Crystal; Space group; Case; measured; Method; Remark; Highest Γ-point phonon frequency [cm⁻¹]
monoclinic Cd2MgO3SZn; Pm; uniaxially strained by +1.6% along [010], zero transverse strain; -; PBEsol; without LO-TO splitting; 507
tetragonal La3MnSb; P4mm; -; -; MACE-MPA-0 (machine-learned potential); without LO-TO splitting; 88
rhombohedral O3Sc2; R-3; -; O3Sc2 (Ia-3): highest zone-centre phonon 669 cm⁻¹ (powder, Raman); PET-OMAD-S (machine-learned potential); without LO-TO splitting; 639
hexagonal PbSSeZn; P6_3mc; at 3 GPa; -; r²SCAN+rVV10; without LO-TO splitting; 279
half-Heusler HfPbPt; -; -; -; r²SCAN; without LO-TO splitting; 153
tetragonal ordered Hg0.6Zn0.4Te; I-4m2; uniaxially strained by -2.4% along [001]; -; Stillinger-Weber (force field); without LO-TO splitting; 260
hexagonal AlCo; P6/mmm; -; -; HSE06; without LO-TO splitting; 396
tetragonal CoIr5; P4/mmm; -; -; PBEsol; without LO-TO splitting; 255
KSrBiI6; P312; -; -; PBEsol; without LO-TO splitting; 136
PtO2; P63mc; -2% biaxial strain in the (0001) plane; unstrained PtO2 (α, P-3m1): highest zone-centre phonon 560 cm⁻¹ (Eg, highest of Raman-active modes only, Raman scattering); r²SCAN+D3(BJ); without LO-TO splitting; 620
KLiCdS2; P2/c; -; -; PBEsol; without LO-TO splitting; 631
cubic AlAsO4; F-43m; -; -; PET-MAD-S 1.6 (machine-learned potential); without LO-TO splitting; 1106